First-principles data

When trigonal AlAuTe2 (P-3m1, trigonal) is calculated with r2SCAN+rVV10, the heat of formation is -0.1 eV atom⁻¹. When a sheet of V2CO2 is calculated with PBE, the computed E_g is 0.0 eV. When GaVC2 (P3m1) (+3.6% biaxial strain in the (0001) plane) is calculated with PBEsol, the lattice parameter a is 3.516 Å, the length of lattice vector c is 9.039 Å, the theoretical density is 4.966 g/cm^3 and the average nearest-neighbour interatomic distance is 1.983 Å. We ran TPSS on a sheet of ordered AsSeBr0.25Cl0.25I0.5 (uniaxial strain of +2.25% parallel to the shortest primitive vector, no Poisson relaxation) and found that its hole effective mass (harmonic mean over directions) is 1.116 mₑ. We ran PET-OMat-S (machine-learned potential) on orthorhombic CoMnB2 (Pmn21, orthorhombic) ([100] axis strained by +1%, remaining dimensions unchanged) and found that its strain-induced change in total energy is 1.146 meV per atom and its σ (uniaxial, tension positive) is 4.558 GPa. When tetragonal SnPt2YP (P4/nmm, tetragonal) is calculated with LDA (remark: doubtful: it includes the strain energy of another functional's geometry), the heat of formation is -0.9 eV atom⁻¹. When monoclinic Cr3Zr4N7 (C2/m, monoclinic) is calculated with SevenNet-l3i5 (machine-learned potential), the heat of formation is -1.1 eV atom⁻¹. When trigonal InBN2 (P3m1, trigonal) (at a pressure of 6 GPa) is calculated with GW (G0W0@PBE), the computed direct gap E_g,dir is 1.550 eV. We ran rSCAN on L12 Au3Ni (remark: doubtful) and found that its mean density of states in a window of roughly ±0.2 eV centred on E_F is 0.597 states/eV per atom and its mean Fermi speed is 5.316 10⁵ m/s. When LiAgCl2 (P3m1) is calculated with PBE, the heat of formation is -1.2 eV atom⁻¹. When orthorhombic MoNbV2O8 (Cmmm, orthorhombic) (uniaxial strain ε = -0.8% along [001]) is calculated with PET-OMat-S (machine-learned potential) (remark: doubtful: it relaxed to a cell whose proportions differ from the given one's by over 8%), the V/N is 11 Å³ per atom. When β-Li3AsO4 ((001) plane strained biaxially by +1.5%, remaining dimensions unchanged) is calculated with PBE, the computed direct gap E_g,dir is 4.204 eV. When trigonal ordered InSb0.5As0.5 (P3m1, trigonal) is calculated with r2SCAN, the V/N is 32 Å³ per atom. As measured, ZnO (P63mc) has a band gap of 3.3 eV (298 K). We ran HSE06@PBE on wurtzite ZnO (P63mc) and found that its computed direct gap E_g,dir is 2.658 eV. As measured, unstrained Co3La2 (Cmce) has an ordered moment of 0.35 μB (powder, for Co, neutron diffraction). We ran r2SCAN+rVV10 on orthorhombic Co3La2 (Cmce, orthorhombic) ([001] axis strained by +2.4%, remaining dimensions unchanged) and found that its mean density of states in a window of roughly ±0.2 eV centred on E_F is 0.896 states/eV per atom, its spin polarization around the Fermi energy is -27.65 % and its largest on-site spin moment is 1.351 μB. When B2 ErMg is calculated with PBE, the net spin moment is 1.3 Bohr magnetons per atom. We ran rev-vdW-DF2 on SnPt2Sb2Te6 (R3m) (-1% biaxial strain in the (0001) plane) and found that its lattice parameter a is 4.122 Å, its length of lattice vector c is 61.67 Å, its theoretical density is 8.335 g/cm^3, its average nearest-neighbour interatomic distance is 2.915 Å, its shortest Te nearest-neighbour distance is 2.691 Å and its maximum first-shell Te–neighbour separation r_max is 3.324 Å. When rhombohedral CaCNSb (R3m, rhombohedral) is calculated with MACE-MPA-0 (machine-learned potential), the V/N is 22 Å³ per atom. We ran r2SCAN on orthorhombic Te2O3Se3 (Cmm2, orthorhombic) (at a pressure of 4 GPa) and found that its V/N is 21 Å³ per atom. When ZnS (F-43m) is measured, the formation enthalpy is -205.98 kJ/mol (sphalerite, 298.15 K). When cubic ZnS is calculated with SCAN (remark: doubtful: it includes the strain energy of another functional's geometry), the heat of formation is -1.0 eV atom⁻¹. In experiments on Al2O3 (C2/m) at ambient pressure, the volume is 9.37 Å³/atom (diffraction). When theta-Al2O3 (at a pressure of 7.5 GPa) is calculated with PET-OMAD-S+D3(BJ) (machine-learned potential), the V/N is 9 Å³ per atom. In the lab, Ag (Fm-3m) shows a volume of 16.87 Å³/atom (diffraction). When cubic Ag (Fm-3m, cubic) is calculated with PBE, the V/N is 18 Å³ per atom. When SnO2 (rutile, P42/mnm) is measured, the highest zone-centre phonon is 777 cm⁻¹ (single crystal, B2g mode). When orthorhombic SnO2 (C2221, orthorhombic) is calculated with r2SCAN (remark: without LO-TO splitting), the maximum zone-center phonon frequency (no LO-TO splitting) is 948 cm^-1. When Sr2HfZrO6 (Amm2) is calculated with PBE (remark: doubtful), the hole effective mass (harmonic mean over directions) is 1.351 mₑ.